First-principles data

trigonal BaMgCu2Si2 (space group P-3m1) by HSE => atomic volume 19.8 Å³ per atom
tetragonal Mg4PdAl (space group I422) by GGA-PBEsol => atomic volume 19.4 Å³ per atom
MoAg2 (space group R-3m) by GGA-PBEsol => atomic volume 16.1 Å³ per atom
In6NP2As3 (space group P3m1), +1% biaxial strain in the (0001) plane by GGA-PBEsol => atomic volume 25.3 Å³ per atom
Pb2AlNbO6 (space group Fm-3m) by HSE => atomic volume 12.0 Å³ per atom
orthorhombic In4SnPb3 (space group C222) by HISS => atomic volume 28.3 Å³ per atom
orthorhombic Al2O3 (space group Cmc21), +3% (001) biaxial strain by GGA-PBEsol => atomic volume 13.8 Å³ per atom [measured: unstrained Al2O3 (R-3c): volume 8.49 Å³/atom (diffraction)]
orthorhombic Al2AsSb (space group C222) by PET-OMat-S (machine-learned potential) => atomic volume 26.7 Å³ per atom